DFT results

antifluorite dilithium oxide, +2.25% shear strain between [001] and [110] by HSE06 => calculated smallest direct gap 7.130 eV
Cu2ZrSTe2 [C2/m] by r²SCAN+D3(BJ) => calculated smallest direct gap 0.565 eV
CsBaGaCl6 [P312] by r²SCAN+SOC => calculated smallest direct gap 4.141 eV
CuAu-ordered copper aluminium disulphide by sX-LDA => calculated smallest direct gap 2.737 eV; vs experimental value: CuAlS2 (I-42d): band gap 3.5 eV (optical absorption and thermoreflectance)
orthorhombic InGaPAs [Pmm2] by HSE06 => calculated smallest direct gap 1.124 eV
tetragonal AgHg2BSe4 [I-4] by r2SCAN (remark: doubtful: the gap is so narrow that the bands may be crossed or inverted) => calculated smallest direct gap 0.096 eV
trigonal RbCsPtC2 [P3m1] by LDA => calculated smallest direct gap 1.192 eV
tetragonal LiBSnO4 [I-4] by HSE06 => calculated smallest direct gap 5.035 eV
cubic LiZrPdGa [F-43m] by r²SCAN0 => calculated smallest direct gap 2.474 eV
tetragonal Li4OBr2 [I4/mmm], +2.25% uniaxial strain along [110] by HSE06 => calculated smallest direct gap 6.130 eV, strain energy Es 1.433 meV per atom, uniaxial stress (+ tensile, − compressive) 1.345 GPa
B5N2P2As [I-4m2], at 2.5 GPa by GFN1-xTB (tight binding) => calculated smallest direct gap 2.416 eV
tetragonal RbKAu4P2 [I-4] by ωB97X => calculated smallest direct gap 4.828 eV
monoclinic Sn5S2Te3 [Cm] by TPSS => calculated smallest direct gap 0.231 eV
orthorhombic barium silicide [Pnma], +1.5% uniaxial strain along [001], other dimensions held by HSE06 => calculated smallest direct gap 1.513 eV; vs experimental value: BaSi2 (Pnma): smallest direct gap 1.39 eV (film, 500 nm, 295 K, direct absorption edge from photocurrent spectrum)
rhombohedral HgCd4STe4 [R3m] by r²SCANh => calculated smallest direct gap 0.771 eV
tetragonal MgZn2WN4 [I-42m] by evGW@r²SCAN => calculated smallest direct gap 4.182 eV
cubic Zn6TiO8 [Fm-3m], -1.5% uniaxial strain along [111] by HSE06 => calculated smallest direct gap 3.326 eV
rhombohedral Pb4SSe2Te [R3m], at 4 GPa by HSE06 => calculated smallest direct gap 0.653 eV
rhombohedral SrIn2SnO6 [R3] by r²SCAN+D3(BJ) => calculated smallest direct gap 2.226 eV
orthorhombic Mg2Zn2S3Te [Amm2], at 1 GPa by DD-r²SCANH => calculated smallest direct gap 2.679 eV
monoclinic NaH2N [Cm] by HSE06 => calculated smallest direct gap 3.486 eV
orthorhombic BeZn2S3 [Imm2], at 3 GPa by HSE06 => calculated smallest direct gap 4.222 eV
tetragonal trilithium niobate [I4/mmm], -1.5% biaxial strain in the (110) plane by HSE06 => calculated smallest direct gap 2.729 eV, strain energy Es 3.083 meV per atom, mean biaxial stress (tension positive) -3.781 GPa
zinc-blende aluminium arsenide [F-43m], +3.6% shear strain between [001] and [110] by HSE06 => calculated smallest direct gap 2.688 eV; vs experimental value: unstrained AlAs (F-43m): smallest direct gap 3.1 eV (0 K, at zone centre)
cubic CsRb2As [Fm-3m] by PBEsol+D3 => calculated smallest direct gap 1.016 eV
rhombohedral MgCd4Se5 [R3m], -1.2% biaxial strain in the (0001) plane by mTASK => calculated smallest direct gap 2.464 eV
orthorhombic Mg5Se3Te2 [Imm2] by HSE06 => calculated smallest direct gap 2.741 eV
ZnTe [F-43m], +4.5% shear strain between [110] and [001] by evGW0@r²SCAN => calculated smallest direct gap 2.372 eV; vs experimental value: unstrained ZnTe (zincblende, F-43m): band gap 2.3 eV
ScZnRhO4 [Imma], +0.75% biaxial strain in the (100) plane by r2SCAN => calculated smallest direct gap 1.115 eV
orthorhombic tin(II) oxide [Pmn21], +0.75% shear strain between [100] and [010] by LDA => calculated smallest direct gap 1.919 eV; vs experimental value: unstrained SnO (P4/nmm): smallest direct gap 2.27 eV
hexagonal NaCdP [P-6m2] by HSE03 => calculated smallest direct gap 0.651 eV
tetragonal silicon(IV) selenide [I-42d], at 3 GPa by DD-RSH-CAM => calculated smallest direct gap 3.176 eV